First-principles data

When MgGa2GeN4 (space group Pmn21) is calculated with HSE06, the calculated minimum direct energy gap is 3.63 eV and the calculated SOC-corrected band gap is 3.63 eV.

We ran HSE06 on AuInSnTe4 (space group I-4) and found that its calculated minimum direct energy gap is 0.87 eV.

We ran HSE06 on K2MgHgCdTe4 (space group I222) and found that its calculated minimum direct energy gap is 2.11 eV and its calculated SOC-corrected band gap is 1.90 eV.

When MgAuInS3 (space group R3m) is calculated with HSEsol, the calculated minimum direct energy gap is 2.64 eV, the calculated SOC-corrected band gap is 2.50 eV, the D_calc is 5.19 g/cm3 and the energy relative to competing phases is 29 meV/atom.

We ran HSE06 on PbBi2MgTi2O9 (space group P3c1) and found that its calculated minimum direct energy gap is 3.76 eV, its calculated SOC-corrected band gap is 3.51 eV and its D_calc is 7.76 g/cm3.

We ran HSE06 on Cd2TaNbO6 (space group P3) and found that its calculated minimum direct energy gap is 3.20 eV and its D_calc is 5.49 g/cm3.

We ran HSE06 on Si2CTe (space group P-421m) and found that its calculated minimum direct energy gap is 2.57 eV.

We ran HSE06 on Cs2MgHg2Te4 (space group Ibam) and found that its calculated minimum direct energy gap is 2.19 eV and its calculated SOC-corrected band gap is 1.83 eV.

When WMoN4 (space group P-6m2) is calculated with HSE06, the calculated minimum direct energy gap is 1.50 eV.

When RbLi2ErCl6 (space group P312) is calculated with HSE06 (remark: 4f levels left out), the calculated minimum direct energy gap is 6.89 eV and the calculated SOC-corrected band gap is 6.80 eV.

When LiYFeH6 (space group F-43m) is calculated with HSE06, the calculated minimum direct energy gap is 4.03 eV.

When MgMnPt2O6 (space group R3) is calculated with r²SCAN+U, the calculated minimum direct energy gap is 1.82 eV.

When CdRe2O8 (space group P-3m1) is calculated with HSE06, the calculated minimum direct energy gap is 5.56 eV.

When Cs2SrSiS4 (space group P21/c) is calculated with HSE06, the calculated minimum direct energy gap is 4.58 eV and the calculated SOC-corrected band gap is 4.56 eV.

We ran HSE06 on AuAlTe2 (space group I-42d) and found that its calculated minimum direct energy gap is 1.14 eV.

When AgScTe2 (space group P-421m) is calculated with HSE06, the calculated minimum direct energy gap is 1.06 eV, the D_calc is 6.33 g/cm3 and the energy relative to competing phases is 27 meV/atom.

When WO3 (space group Iba2) is calculated with HSE06, the calculated minimum direct energy gap is 3.27 eV, the D_calc is 5.86 g/cm3 and the energy relative to competing phases is 45 meV/atom. As measured, WO3 (P21/c) has a smallest direct gap of 3.5 eV (direct optical gap, photoelectrochemical). As measured, WO3 (monoclinic, P21/c) has a density of 7.2 g/cm³.

We ran r2SCAN on TlSe-type InGaTe2 (space group I4/mcm) and found that its calculated minimum direct energy gap is 0.05 eV.

When LuScAl2O6 (space group Ibca) is calculated with HSE06, the calculated minimum direct energy gap is 6.16 eV.

When FeCrO3 (space group R-3) is calculated with r²SCAN+U, the calculated minimum direct energy gap is 1.76 eV. In experiments on FeCrO3 (alloy, R-3c), the band gap is 1.67 eV (diffuse reflectance at room temperature).

We ran HSE06 on Bi2O2S (space group Pnnm) and found that its calculated minimum direct energy gap is 2.09 eV and its D_calc is 8.95 g/cm3.

We ran HSE06 on Tl2S5 (space group P212121) and found that its calculated minimum direct energy gap is 2.55 eV.

We ran HSE06 on InAlSb2 (space group R3m) and found that its calculated minimum direct energy gap is 1.17 eV.

We ran HSE06 on PbSe2 (space group Pa-3) and found that its calculated minimum direct energy gap is 1.22 eV.

We ran r²SCANh on Y2Sc2Te3Se2S2 (space group P-1) and found that its calculated minimum direct energy gap is 0.89 eV, its D_calc is 4.82 g/cm3 and its energy relative to competing phases is 72 meV/atom.

When CaCuO2 (space group C2/m) is calculated with r²SCAN+U, the calculated minimum direct energy gap is 2.37 eV.

We ran HSE06 on NaAuO2 (space group Cmcm) and found that its calculated minimum direct energy gap is 3.31 eV.

When GeSe (space group R3m) is calculated with HSE06, the calculated minimum direct energy gap is 0.86 eV. Experiment gives GeSe (orthorhombic layered, Pnma) a smallest direct gap of 1.21 eV (300 K, photoreflectance).

We ran r2SCAN on Y3Zr9Pt9Au3Sb14As2 (space group R3) and found that its calculated minimum direct energy gap is 0.98 eV.

When As2S3 (space group C2) is calculated with HSE06, the calculated minimum direct energy gap is 2.23 eV. Experimentally, As2S3 (phase not stated) has a smallest direct gap of 2.8 eV (single crystal, absorption).

When AlSi3O2N4H (space group Amm2) is calculated with HSE06, the calculated minimum direct energy gap is 5.94 eV.

We ran HSE06 on Sn3TeS5 (space group P31m) and found that its calculated minimum direct energy gap is 1.84 eV.